Benchmark for Pr(SO4)(OH) (P21/c)

Volume: measured: 11.55 Å³/atom (90 K, diffraction) | calculated: DFT-r2SCAN 11.73 Å³/atom